First-principles data

formula  symmetry  system  method  remark  result  experiment
YHf2NbO8  I-4, no. 82  -  DFT (PBEsol)  -  static relative permittivity 34.4  -
PtSe2  R-3m  -  v2-sregTM  -  theoretical direct gap Eg,dir 0.830 eV  -
Sc2Ni2Pb  Immm, no. 71  -  HSE06 hybrid DFT  -  cell volume per atom 17.6 Å3/atom  -
AgLa2C3O9F  P-6m2, no. 187  -  HISS  -  theoretical direct gap Eg,dir 5.932 eV  -
HgSe (mercury selenide)  Pnma, no. 62  -1.5% (100) biaxial strain  r²SCAN+D3(BJ)  -  cell length a 8.549 angstrom; lattice constant b 4.100 angstrom; unit cell dimension c 6.225 angstrom; density ρ 8.511 g/cm³; average nearest-neighbor distance ⟨dNN⟩ 2.557 angstrom; min. Se–1NN distance 2.557 angstrom  unstrained HgSe (tiemannite, F-43m): density 8.26 g/cm³ (given as specific gravity of mineral)
Hg3AsClI2  Pm, no. 6  -  r²SCAN+SOC  -  E_f -0.44 eV atom⁻¹  -
In3Ga2P2Sb3  C2  +1.6% biaxial strain in the (010) plane  MACE-MPA-0 (machine-learned potential)  without LO-TO splitting  highest Γ-point phonon frequency 316 1/cm  -
CV2  P-3m1  +1% uniaxial strain along [0001]  GFN1-xTB (tight binding)  -  ΔE vs. the undeformed cell 0.969 meV/atom; σ (uniaxial, tension positive) 1.833 GPa  -
LiHfIrGe  F-43m, no. 216  -  PET-OMat-S (machine-learned potential)  -  E_f -0.75 eV atom⁻¹  -
Y2Hf2RuIr3  I4mm, no. 107  -  OFR2  doubtful: it includes the strain energy of another functional's geometry  mixing energy relative to YHfIr2 and YHfRu2 in the P4/mmm structure -20.85 meV/atom  -
ordered ZrS1.5Te0.5  P3m1, no. 156  (0001) biaxial strain, ε∥ = +1%, ε⊥ = 0  r²SCAN+rVV10  without LO-TO splitting  highest Γ-point phonon frequency 322 1/cm  -
BaNbNiAs2  I-4m2, no. 119  -  MACE-MPA-0 (machine-learned potential)  without LO-TO splitting  highest Γ-point phonon frequency 220 1/cm  -
PdNb2S4Se2  C2/m  -0.5% uniaxial strain along [010]  rVV10  -  wavenumber of the lowest-lying optical phonon at the Brillouin zone centre (negative if imaginary) 73.25 1/cm  -
Li2AgBiBr6  R3, no. 146  +1% (0001) biaxial strain  PBEsol+D3(BJ)  -  theoretical direct gap Eg,dir 2.630 eV  -
AgZn2BO4  I-42m, no. 121  -  DFT (PBEsol)  -  second-order elastic constant C13 138.9 GPa; second-order elastic constant C33 164.2 GPa; second-order elastic constant C44 53.55 GPa; Voigt-Reuss-Hill Poisson ratio ν_VRH 0.373; longitudinal sound speed in the polycrystalline material 5.937 km/s; shear sound speed (polycrystalline) 2.669 km/s  -
KMgBi  P4/nmm, no. 129  -  r2SCAN meta-GGA  -  cell length a 4.904 angstrom; unit cell dimension c 8.398 angstrom; density ρ 4.480 g/cm³; average nearest-neighbor distance ⟨dNN⟩ 3.220 angstrom; min. K–1NN distance 3.673 angstrom; maximum first-shell bond length around potassium 3.821 angstrom  a = 4.881, c = 8.382 Å
TiV2Si6  C222  on the lattice of TiNb2Si6  r²SCAN+SOC  -  theoretical bandgap 0.00 eV  -
NbIrPb  F-43m, no. 216  -  evGW0@PBEsol  -  theoretical direct gap Eg,dir 1.945 eV  -
ordered Mg0.4Cd0.6S0.6Se0.4  R3m, no. 160  -  PET-MAD-S 1.6+D3(BJ) (machine-learned potential)  -  wavenumber of the lowest-lying optical phonon at the Brillouin zone centre (negative if imaginary) 26.99 1/cm  -
Mn3RhAs  P-4m2, no. 115  -  DFT (PBEsol)  -  electronic DOS in a window of about ±0.4 eV centered on the Fermi energy 0.894 states/eV per atom; highest Γ-point phonon frequency of the simulation cell 303.1 1/cm; maximum spin magnetic moment on a single atom 2.859 μ_B  -
ordered Hg0.8Zn0.2Se0.4Te0.6  R3m, no. 160  -  DFT-LDA  -  cell volume per atom 30.3 Å3/atom  -
Sn2SiC  P3m1, no. 156  -  PBEsol+D3  -  theoretical bandgap 0.00 eV  -
Zr3SiC  Pm-3m  -  AM05  -  E_f -0.52 eV atom⁻¹  -
HfSnS4  P3m1, no. 156  under uniaxial strain of +4.5% in the [1-100] direction  r²SCAN+D3(BJ)  -  ΔE vs. the undeformed cell 18.03 meV/atom; σ (uniaxial, tension positive) 5.507 GPa  -
YSeF  P-6m2  -  DD-RSH-CAM  -  theoretical direct gap Eg,dir 2.646 eV  -
ZrGeO4  I41/amd  -1% biaxial strain in the (001) plane  DFT (PBEsol)  -  ΔE vs. the undeformed cell 2.571 meV/atom; mean biaxial stress (tension positive) -3.560 GPa  -
MgGa2S4  P-42m  -  DFT (PBEsol)  -  cell volume per atom 21.5 Å3/atom  MgGa2S4 (C2/c): volume 20.81 Å³/atom (diffraction)
AlGe2Sb  I-42d, no. 122  +1.6% (001) biaxial strain  CHGNet 0.3.0 (machine-learned potential)  doubtful: it relaxed to a cell whose proportions differ from the given one's by over 8%  cell volume per atom 26.6 Å3/atom  -
Mg2ZnI6  C2/m, no. 12  -  r²SCAN+D4  -  cell volume per atom 34.2 Å3/atom  -
Sc3ZrAs2  P-4m2, no. 115  at the lattice parameters of Sc3ZrSb2  r2SCAN meta-GGA  -  ρph(300 K) in the ab plane 67.93 μΩ-cm; phonon-induced electrical resistivity in the c direction at 300 K 234.3 μΩ-cm; electron-phonon coupling parameter 0.500; electron mean free path λ (300 K) 2.739 nm  -
AgNCO  Cmcm  -  rVV10  without LO-TO splitting  highest Γ-point phonon frequency 2092 1/cm  -
N2H8AtCl  F-43m  -  r²SCAN+D3(BJ)  -  cell volume per atom 11.9 Å3/atom  -